First-principles data

Crystal, Symmetry, Case, Theory, Remark, Result, experiment
Mg3Co5O8, P3m1, -, MACE-MPA-0 (machine-learned potential), not the ground state; without LO-TO splitting, maximum zone-center phonon frequency (no LO-TO splitting) 549 cm⁻¹, -
RbNdTe2, R-3m, -, MACE-MPA-0 (machine-learned potential), -, mean atomic volume 40.5 A^3/atom, volume 38.70 Å³/atom (diffraction)
TaNbSe5, P1, -, r2SCAN+D3(BJ)-ATM, -, ΔE_f -0.59 eV per atom, -
RuB2, Pmmn, -, PET-MAD-S 1.6 (machine-learned potential), -, mean atomic volume 9.0 A^3/atom, volume 8.97 Å³/atom (diffraction)
InAl2BP4, R3m, -, PET-MAD-S 1.6 (machine-learned potential), without LO-TO splitting, maximum zone-center phonon frequency (no LO-TO splitting) 713 cm⁻¹, -
Se, Pm-3m, at 1 GPa, DFT (LDA), doubtful: it includes the strain energy of another functional's geometry, relative enthalpy ΔH vs. the C2/m polymorph -13.21 meV per atom, -
RbCd4VO7, P63mc, -, PBE+U, -, total magnetic moment per atom 0.00 Bohr magnetons per atom, -
CsCl-type RuSi, Pm-3m, at 6 GPa, DFT-r2SCAN, -, mean atomic volume 12.1 A^3/atom, -
TiSiO4, Cmmm, -, LDA (VWN), -, average electron effective mass 0.83 m₀, -
In3P2As, I-4m2, +0.8% biaxial strain in the (100) plane, DFT-PBEsol, -, mean atomic volume 26.6 A^3/atom, -
ordered MoS1.75Se0.25, Pm, -, LDA (VWN), -, "calculated direct gap E_g,dir 1.277 eV", -
Na2HCl, R-3m, -, PBEsol+D3(BJ), without LO-TO splitting, maximum zone-center phonon frequency (no LO-TO splitting) 698 cm⁻¹, -
RbNaGeF6, P3m1, -, HSE06@PBE, -, calculated bandgap energy 7.97 eV, -
MgAl4, R-3m, -, PET-OMat-S (machine-learned potential), -, ΔE_f 0.03 eV per atom, -
CuCo7, P4/mmm, -, SevenNet-l3i5 (machine-learned potential), -, mean atomic volume 11.0 A^3/atom, -
RhCo, R-3m, -0.8% uniaxial strain along [0001], DFT-PBEsol, -, mean atomic volume 12.2 A^3/atom, -
ordered Hf0.25Zr0.75Se2, P-42m, -, DFT-PBE, -, density 6.221 g/cm³; average distance from each atom to its closest neighbor 2.684 Å; lattice constant a 6.608 Å; lattice parameter c 6.626 Å; ⟨d⟩ from the Se site to its 2 NNs 2.757 Å, -
HfZrSnS6, P3m1, -, DFT-PBE, -, lattice constant a 4.474 Å; lattice parameter c 11.33 Å; density 4.910 g/cm³; average distance from each atom to its closest neighbor 2.638 Å, -
ordered Sn0.25Ge0.75Te, Cm, -1.2% biaxial strain in the (001) plane, SCAN, -, directional harmonic mean hole mass ⟨1/m_h*⟩⁻¹ 0.143 m₀; total energy per atom referenced to zero strain 0.869 meV per atom; average of the two in-plane principal stresses (tension taken as positive) 0.025 GPa, -
PbSrHf2O6, P4mm, -, DFT-PBE, -, calculated bandgap energy 3.12 eV, -
VTa3Si4, Pmm2, -, DFT (LDA), -, mean atomic volume 14.7 A^3/atom, -
CaPt5, P6/mmm, -, DFT-PBEsol, -, density 15.78 g/cm³; average distance from each atom to its closest neighbor 2.730 Å; lattice constant a 5.313 Å; lattice parameter c 4.372 Å; ⟨d⟩ from the Ca site to its 18 NNs 3.316 Å, "a = 5.322, c = 4.368 Å (Cu5Ca type)"
MoTiV2O8, Cm, -, DFT-PBE, doubtful: it includes the strain energy of another functional's geometry, ΔE_f -2.44 eV per atom, -
ordered Sn0.25Si0.75O2, Immm, -1.5% biaxial strain in the (010) plane, DFT-PBEsol, without LO-TO splitting, maximum zone-center phonon frequency (no LO-TO splitting) 960 cm⁻¹, -